DFT results

Within DFT (PBE), As3 In4 N1 (space group R3m) (-1.2% biaxial strain parallel to (10-10)) is found to have an electronic density of states near the Fermi level (within about 0.2 eV) of 0.089 states/eV per atom.
Heusler FeCo₂In was studied in DFT (PBE) (remark: doubtful), where its electronic density of states near the Fermi level (within about 0.2 eV) equals 0.392 states/eV per atom and its near-EF spin polarization equals 7.68 %.
Within DFT (PBE), F1 Hg2 P1 (space group R3m) (P = 1.5 GPa) is found to have an electronic density of states near the Fermi level (within about 0.2 eV) of 0.210 states/eV per atom.
Within DFT (PBEsol), AuCu3-type YIn3 (space group Pm-3m) is found to have an electronic density of states near the Fermi level (within about 0.2 eV) of 0.470 states/eV per atom, a Voigt–Reuss–Hill shear modulus of 30.41 GPa, an E_VRH of 78.52 GPa, a c11 of 100.5 GPa, a c12 of 43.75 GPa and a c44 of 31.85 GPa.
Cu1 K1 N2 V1 (space group P-4m2) (+2% strain applied along the [110] axis) was studied in r2SCAN meta-GGA, where its electronic density of states near the Fermi level (within about 0.2 eV) equals 0.262 states/eV per atom, its near-EF spin polarization equals 98.61 % and its largest local spin magnetic moment μ_spin equals 1.105 μ_B.
A nanosheet of Se3 Sn1 Te1 Zr1 was studied in DFT (PBEsol) (remark: doubtful), where its electronic density of states near the Fermi level (within about 0.2 eV) equals 0.178 states/eV per atom.
In experiments on Mn1 P1 (Pnma), the ordered moment is 1.29 μB (for Mn). Within rSCAN, Mn1 P1 (space group P6₃/mmc) (remark: not the ground state) is found to have an electronic density of states near the Fermi level (within about 0.2 eV) of 0.553 states/eV per atom, a mean carrier speed at the Fermi energy of 4.378 10⁵ m/s, a near-EF spin polarization of -33.51 % and a largest local spin magnetic moment μ_spin of 3.050 μ_B.
Within r2SCAN meta-GGA, C1 N4 Ti4 V1 (space group R3m) (under uniaxial strain of +1% in the [0001] direction, other dimensions fixed) is found to have an electronic density of states near the Fermi level (within about 0.2 eV) of 0.466 states/eV per atom.
Within PW91, AuNbP2 (space group R-3m) is found to have an electronic density of states near the Fermi level (within about 0.2 eV) of 0.417 states/eV per atom and a mean carrier speed at the Fermi energy of 3.638 10⁵ m/s.
Within revPBE, Cu3 Pd3 Sn2 (space group R-3m) (P = 4 GPa) is found to have an electronic density of states near the Fermi level (within about 0.2 eV) of 0.299 states/eV per atom.
Within MS2, ZrAl3-type Pd₃Tl (space group I4/mmm) (+1.5% (110) biaxial strain, out-of-plane dimension fixed) (remark: doubtful) is found to have an electronic density of states near the Fermi level (within about 0.2 eV) of 0.379 states/eV per atom.
Within revPBE, C5 Ti4 W1 (space group R-3m) is found to have an electronic density of states near the Fermi level (within about 0.2 eV) of 0.238 states/eV per atom.